Computed values

GW (G0W0 from PBEsol) predicts that AlSc2N3 (P-3m1, trigonal) has a calculated minimum direct energy gap of 3.013 eV. DFT (LDA) gives Pb2ZrSnO6 (I4/m, tetragonal) (under an applied pressure of 4 GPa) a calculated minimum direct energy gap of 2.302 eV. HSE06@PBE gives a free-standing 2D crystal of InGaSSe a calculated minimum direct energy gap of 2.168 eV. DFT-r2SCAN gives HfTi2O6 (P-3m1) a calculated minimum direct energy gap of 2.002 eV. r2SCANh gives Li2TaNbO6 (R-3) a calculated minimum direct energy gap of 4.175 eV. HSEsol gives HP3-silicon(IV) sulfide a calculated minimum direct energy gap of 4.030 eV. r2SCAN+rVV10 predicts that CaPbTi2O5S (Amm2, orthorhombic) (under an applied pressure of 5 GPa) has a calculated minimum direct energy gap of 1.977 eV. HSEsol predicts that GeSi5N8 (Pm, monoclinic) has a calculated minimum direct energy gap of 5.514 eV. DFT (LDA) predicts that cubic SrTiO3 (Pm-3m) (+2% biaxial strain in the (110) plane) has a calculated minimum direct energy gap of 1.943 eV. Experiment gives unstrained SrTiO3 (Pm-3m) a smallest direct gap of 3.85 eV (spectroscopic ellipsometry at room temperature). DFT-PBE predicts that ZnHgSSe (P3m1, trigonal) (under an applied pressure of 1 GPa) has a calculated minimum direct energy gap of 0.225 eV. LDA (VWN) gives WMoS4 (P-3m1) a calculated minimum direct energy gap of 1.534 eV. Experimentally, WMoS4 (alloy, P63/mmc) has a smallest direct gap of 1.92 eV (80 K, reflectance). DFT-PBEsol gives GeSiO4 (Cmmm, orthorhombic) (uniaxial ε_[010] = +3%, ε_⊥ = 0) a calculated minimum direct energy gap of 2.320 eV. DFT-r2SCAN gives beryllium difluoride (Fm-3m, cubic) a calculated minimum direct energy gap of 8.511 eV. DFT-PBE predicts that wurtzite indium monophosphide (P6_3mc, hexagonal) (under an applied pressure of 1 GPa) has a calculated minimum direct energy gap of 0.591 eV. In experiments on InP (P63mc), the band gap is 1.42 eV (nanostructure, 300 K, photoluminescence). DFT-HSE06 predicts that a sheet of BiSbS3 has a calculated minimum direct energy gap of 1.901 eV. PBEsol+D3 predicts that InAlSb2 (R3m) (+4.5% shear strain between [1-100] and [0001]) has a calculated minimum direct energy gap of 0.488 eV.